Crystal	Symmetry	Case	Theory	Remark	Result	experiment
fcc technetium	-	-	PW91	-	c44 171.1 GPa; Hill-averaged Poisson ratio 0.296; longitudinal wave velocity of the polycrystalline aggregate 6.542 km s⁻¹; transverse wave speed cT in a polycrystalline solid 3.519 km s⁻¹; Debye temperature from elastic wave velocities 479.4 K	Tc (A3, P63/mmc): Debye temperature 411 K; Tc (hcp, P63/mmc): Poisson's ratio 0.31, longitudinal speed of sound 6220 m/s (polycrystal, 298 K), transverse speed of sound 3270 m/s (polycrystal, 298 K)
brownmillerite Sr2In2O5	Ima2	-	HSE06 hybrid DFT	-	computed minimum direct energy gap 2.299 eV	-
Cu2CaSnSe4	I-42m	-	DFT (PBEsol)	-	polycrystalline shear modulus in the Voigt-Reuss-Hill approximation 9.40 GPa; Hill-averaged Young's modulus 26.67 GPa; c11 69.86 GPa; c12 57.16 GPa; c13 49.22 GPa	-
cubic ordered In0.25Ga0.75Sb	P-43m, cubic	-	MACE-MPA-0 (machine-learned potential)	-	cell volume per atom 31.4 Å³ per atom	-
trigonal NbPt3SSe7	P3m1, trigonal	-	DFT-LDA	-	cell volume per atom 20.1 Å³ per atom	-
Fe2PtPdNi8	Pm	-3% uniaxial strain along [001]	DFT (PBE)	-	cell volume per atom 11.8 Å³ per atom	-
tetragonal Cd4SnSe5	I4/mmm, tetragonal	-	DFT (PBEsol)	-	cell volume per atom 23.1 Å³ per atom	-
tetragonal LuIn2Ga	P4/mmm, tetragonal	+0.8% strain applied along the [100] axis	SevenNet-0 (machine-learned potential)	-	cell volume per atom 22.8 Å³ per atom	-
rock-salt titanium(IV) carbide	-	-	DFT (PBEsol)	-	cell volume per atom 9.9 Å³ per atom	volume 10.13 Å³/atom (diffraction)
ZrSe3	P21/m	-	rev-vdW-DF2	doubtful: the gap is so narrow that the bands may be crossed or inverted	computed minimum direct energy gap 0.433 eV	-
tetragonal ordered Si0.5Ge0.25Sn0.25	P-4m2, tetragonal	+0.8% strain applied along the [110] axis	GFN1-xTB (tight binding)	-	cell volume per atom 25.0 Å³ per atom	-
rhombohedral bismuth iron oxide	R3c, rhombohedral	[0001] axis strained by +3%, remaining dimensions unchanged	DFT (PBEsol)	not the ground state; doubtful	strain-induced change in total energy 3.478 meV atom⁻¹; uniaxial stress (+ tensile, − compressive) 3.752 GPa	-
PbGeSTe	R3m	-	HSE06@PBE	-	computed minimum direct energy gap 1.150 eV	-
Mn7Co	Pmmm	-	DFT (PBE)	-	near-Fermi-level density of states (DOS, window half-width ≈ 0.2 eV) 1.212 states/eV per atom; electron spin polarization in an energy window around EF 7.96 %; highest spin magnetic moment among all atomic sites 2.022 μB	-
IrHf2NbO8	Cmm2	-	r2SCAN meta-GGA	-	computed minimum direct energy gap 0.951 eV	-
monoclinic Ta3Hf2C5	C2/m, monoclinic	-	revTPSS	-	near-Fermi-level density of states (DOS, window half-width ≈ 0.2 eV) 0.261 states/eV per atom	-